{"compound": "Al5TaTi2", "space_group": "Pmm2", "method": "HSE06", "volume per atom [Å³ per atom]": 15.9}
{"compound": "La2ZnGa", "space_group": "Pmm2", "method": "BLYP", "calculated E_gap [eV]": 0.00}
{"compound": "H4KMgRb", "space_group": "I4mm", "method": "PBEsol", "remark": "without LO-TO splitting", "highest Γ-point phonon frequency [1/cm]": 1120}
{"compound": "AgAl2Cu5", "space_group": "P4/mmm", "method": "PBEsol", "average DOS within approximately ±0.2 eV of the Fermi level [states/eV per atom]": 0.303, "arithmetic mean of the Voigt and Reuss shear moduli [GPa]": 43.45, "Young's modulus E in the Hill approximation [GPa]": 118.5, "c11 [GPa]": 175.3, "c12 [GPa]": 122.7, "c13 [GPa]": 138.1}
{"compound": "Ag3K4NaO4", "space_group": "I-42m", "method": "PBEsol", "remark": "doubtful", "mh* (harmonic average over directions) [m0]": 1.942}
{"compound": "ordered ScTe0.5Se0.5", "space_group": "P-6m2", "method": "HSE06", "remark": "doubtful: it includes the strain energy of another functional's geometry", "enthalpy of formation [eV atom⁻¹]": -1.52}
{"compound": "As2B5N3", "space_group": "Imm2", "method": "PET-MAD-S 1.6 (machine-learned potential)", "remark": "without LO-TO splitting", "highest Γ-point phonon frequency [1/cm]": 1026}
{"compound": "LaRuCoAs2", "space_group": "I-4m2", "method": "PBEsol", "volume per atom [Å³ per atom]": 17.8}
{"compound": "AgGa2NaO4", "space_group": "R-3m", "system": "(2,2) superlattice", "method": "MACE-MPA-0 (machine-learned potential)", "volume per atom [Å³ per atom]": 12.6}
{"compound": "CaMg2Bi2", "space_group": "P-3m1", "method": "PBEsol", "volume per atom [Å³ per atom]": 29.5, "lab value": "volume = 29.57 Å³/atom (173 K, diffraction)"}
{"compound": "rock-salt TaC", "space_group": "Fm-3m", "system": "+1.6% biaxial strain in the (110) plane", "method": "r2SCAN", "remark": "doubtful", "energy relative to the unstrained structure [meV per atom]": 11.26}
{"compound": "HfPd2V2", "space_group": "Cmcm", "method": "PBEsol", "volume per atom [Å³ per atom]": 15.2}
{"compound": "CoSi2Zr2", "space_group": "C2/m", "system": "uniaxial ε_[010] = +1.6%, ε⊥ = 0", "method": "PET-MAD-S 1.6 (machine-learned potential)", "remark": "without LO-TO splitting", "highest Γ-point phonon frequency [1/cm]": 396}
{"compound": "GeTi5", "space_group": "Cmmm", "method": "PBEsol", "volume per atom [Å³ per atom]": 15.9}
{"compound": "N3Zr4", "space_group": "I4/mmm", "method": "r2SCAN", "intrinsic resistivity at 300 K [micro-ohm cm]": 45.8}
{"compound": "Sr2Ag2NiO2Se2", "space_group": "I4/mmm", "method": "PBEsol+DMFT", "largest long-lived d-shell local moment in the paramagnetic state [Bohr magnetons]": 1.826, "max. d-shell μ_inst [Bohr magnetons]": 1.876}
{"compound": "scheelite-type BaMoO4", "space_group": "I41/a", "system": "-1.5% biaxial strain in the (001) plane", "method": "vdW-DF3-opt1", "calculated E_gap [eV]": 4.05, "lab value": "unstrained BaMoO4 (scheelite, I41/a): optical gap = 4.3 eV (powder, solid-state synthesis at 900 C, crystallite size 154 nm, UV-Vis absorption)"}
{"compound": "Pd2SSe", "space_group": "P-4m2", "method": "TM", "enthalpy of formation [eV atom⁻¹]": -0.25}
{"compound": "AsB4P2Sb", "space_group": "P-4m2", "system": "-1.5% strain applied along the [001] axis", "method": "PBE0", "calculated direct band gap [eV]": 2.229}
{"compound": "ordered Mg0.5Cd0.5O", "space_group": "R-3m", "method": "DD-RSH-CAM", "calculated E_gap [eV]": 4.15}
{"compound": "F6GeLiNa", "space_group": "P312", "method": "PBEsol", "enthalpy of formation [eV atom⁻¹]": -2.74}
{"compound": "Al2As3Ga", "space_group": "Pmn2_1", "method": "vdW-DF3-opt2", "remark": "doubtful: it includes the strain energy of another functional's geometry", "enthalpy of formation [eV atom⁻¹]": -0.46}
{"compound": "In2Ni", "space_group": "Fm-3m", "system": "(001) biaxial strain, ε = -1%", "method": "PBEsol+DMFT", "calculated E_gap [eV]": 0.00}
{"compound": "AlNiSb", "space_group": "F-43m", "method": "r2SCAN", "volume per atom [Å³ per atom]": 17.2}
{"compound": "Au9NiPt2", "space_group": "C2/m", "method": "HSE12", "volume per atom [Å³ per atom]": 16.6}
{"compound": "GeSb", "space_group": "Fm-3m", "method": "r2SCAN", "volume per atom [Å³ per atom]": 24.0}
{"compound": "Li3TaSe3S", "space_group": "Cm", "method": "PBEsol", "min. optical phonon freq. at Γ (imag. as negative) [1/cm]": 51.68, "one-third of the trace of the high-frequency dielectric tensor": 4.861, "mean long-wavelength refractive index": 2.205}
{"compound": "AuCa2", "space_group": "Cmce", "system": "+0.5% strain applied along the [100] axis", "method": "r2SCAN", "average DOS within approximately ±0.2 eV of the Fermi level [states/eV per atom]": 0.743}
{"compound": "TaRuRh2", "space_group": "P4/mmm", "method": "r2SCAN", "average DOS within approximately ±0.2 eV of the Fermi level [states/eV per atom]": 0.741, "mean magnitude of the group velocity on the Fermi surface [10⁵ m/s]": 4.868}
{"compound": "Al2CuPt3", "space_group": "P3m1", "system": "(0001) biaxial strain, ε = +2.4%", "method": "PBEsol", "min. optical phonon freq. at Γ (imag. as negative) [1/cm]": 35.99}
{"compound": "Sr2CuN2", "space_group": "I4/mmm", "method": "r2SCAN", "intrinsic resistivity at 300 K [micro-ohm cm]": 34.0}
{"compound": "MgY3N", "space_group": "Pm-3m", "system": "-3% biaxial strain in the (001) plane", "method": "SCAN", "volume per atom [Å³ per atom]": 22.2}